Simulation summary

* La2MgNiO6 in R-3: r²SCAN+U net magnetic moment μ 0.00 μ_B/atom
* PtRh2O4 in P2/m: DFT-r2SCAN (remark: the magnetic order is undecided) maximum atomic magnetic moment μ_max 0.18 Bohr magnetons, saturation magnetisation μ_0M_s 0.00 T, magnitude of the spin polarization at the Fermi level 0.0 %, energetic preference for ferromagnetism over the lowest-lying alternative ordering -2 meV per magnetic atom
* rock salt holmium mononitride: DFT-PBE G 129 GPa, Young's modulus 307 GPa
* ZnSn2Sb2 in P-3m1: DFT-r2SCAN heat of formation 0.11 eV/atom
* pre-perovskite PTO in I4/m: r²SCAN+rVV10 G 46 GPa, Young's modulus 114 GPa; vs observed: PbTiO3 (P4mm): Young's modulus = 81 GPa (298 K)
* NaLi2BeAlS4 in Pc: r²SCANh net magnetic moment μ 0.00 μ_B/atom
* thorium oxyselenide in P4/nmm: DFT-r2SCAN average volume per atom 19.2 Å³/atom; vs observed: volume = 18.88 Å³/atom (100 K, diffraction)
* Cs2Ga2GeAs4 in Ima2: DFT-r2SCAN mass density 4.80 g/cm³, E_coh 2.99 eV/atom
* Er7Os2Po2 in Imm2: DFT-r2SCAN heat of formation -0.66 eV/atom
* NaZnP in P4/nmm: r²SCAN+rVV10 lowest zone-center optical phonon frequency 118 1/cm, highest phonon frequency at Γ with the non-analytical term correction 326 1/cm
* BePdF6 in P1: DFT-r2SCAN net magnetic moment μ 0.00 μ_B/atom
* NbI2Cl2 in Immm: DFT-HSE06 calculated E_gap 1.86 eV
* K4Ag2Te3 in Cmcm: DFT-HSE06 calculated E_gap 2.70 eV
* Fe2OF4 in I-42m: r²SCAN+U mass density 2.71 g/cm³, formation energy ΔE_cp relative to the most competing phases 119 meV per atom
* Ra2GdWO6 in P63/mmc: r²SCAN+U heat of formation -3.00 eV/atom
* Cs2NaFe3As4 in Ibam: DFT-r2SCAN mass density 4.33 g/cm³, E_coh 2.90 eV/atom